First-principles data

- Be2CuInTe4 in I-42m: PBEsol (remark: without LO-TO splitting) highest zone-center phonon 457 cm⁻¹
- ordered In0.4Al0.6P in I-4m2, P = 3 GPa: LDA (remark: without LO-TO splitting) highest zone-center phonon 465 cm⁻¹
- Rh2Cu3 in R-3m: HSE03 (remark: without LO-TO splitting) highest zone-center phonon 236 cm⁻¹
- Ag2SiSe3 in P21/c: HSE06 (remark: without LO-TO splitting) highest zone-center phonon 470 cm⁻¹
- BNbO4 in F-43m: r2SCAN (remark: without LO-TO splitting) highest zone-center phonon 1135 cm⁻¹
- Ru3CuAl2 in P4/mmm: HSE06 (remark: without LO-TO splitting) highest zone-center phonon 321 cm⁻¹
- CsZn4BiAs2 in P4/mmm, -2% uniaxial strain along [001]: HSE06 (remark: without LO-TO splitting) highest zone-center phonon 216 cm⁻¹
- B19 VPt, +1.6% uniaxial deformation along [010]: PBEsol (remark: without LO-TO splitting) highest zone-center phonon 263 cm⁻¹
- MoCoRh5Ga in Pmmm: PET-OMat-S (machine-learned potential) (remark: without LO-TO splitting) highest zone-center phonon 237 cm⁻¹
- Bi2S2Te in C2/m, +1.5% uniaxial deformation along [100]: rVV10 (remark: doubtful: it relaxed to a cell whose proportions differ from the given one's by over 8%; without LO-TO splitting) highest zone-center phonon 223 cm⁻¹
- ordered Sn0.5Ge0.5C3 in P3m1: PBEsol (remark: without LO-TO splitting) highest zone-center phonon 1158 cm⁻¹
- HfVCN in P-6m2: PET-MAD-S 1.6 (machine-learned potential) (remark: without LO-TO splitting) highest zone-center phonon 757 cm⁻¹
- Sn3Te2Se in P-3m1: HSE06 (remark: without LO-TO splitting) highest zone-center phonon 144 cm⁻¹
- MgIn2SnO6 in R3, -0.5% uniaxial deformation along [1-100]: r2SCAN (remark: without LO-TO splitting) highest zone-center phonon 638 cm⁻¹
- ordered ZnGa1.5Al0.5O4 in R-3m, -1.5% biaxial strain parallel to (0001): r2SCAN (remark: without LO-TO splitting) highest zone-center phonon 746 cm⁻¹
- Nb2Al in I4/mmm: PBEsol (remark: without LO-TO splitting) highest zone-center phonon 313 cm⁻¹
- Fr2AgAsCl6 in Fm-3m, -2.4% biaxial strain parallel to (001): r2SCAN (remark: without LO-TO splitting) highest zone-center phonon 272 cm⁻¹
- Au6InSn in Fm-3m: PET-OMat-S (machine-learned potential) (remark: without LO-TO splitting) highest zone-center phonon 121 cm⁻¹
- ordered AlP0.5Sb0.5 in R3m, +2.25% uniaxial deformation along [0001]: r2SCAN (remark: without LO-TO splitting) highest zone-center phonon 421 cm⁻¹
- ordered In0.875Al0.125P in R3m: r2SCAN (remark: without LO-TO splitting) highest zone-center phonon 442 cm⁻¹
- ZrNiAl-type LaPdSn, +4.5% [11-20] uniaxial strain, lateral dimensions fixed: PBEsol (remark: without LO-TO splitting) highest zone-center phonon 161 cm⁻¹
- hexagonal diamond Si in P63/mmc, +3% shear strain between [1-100] and [0001]: PBEsol (remark: without LO-TO splitting) highest zone-center phonon 505 cm⁻¹; vs experiment: unstrained Si (4-layer polytype, P63/mmc): highest zone-centre phonon = 516 cm⁻¹ (powder, Raman at room temperature)
- TiMo3Ga2C2 in P3m1: PBEsol (remark: without LO-TO splitting) highest zone-center phonon 689 cm⁻¹
- MgS2 in Pa-3, -1% biaxial strain parallel to (001): r2SCAN (remark: without LO-TO splitting) highest zone-center phonon 504 cm⁻¹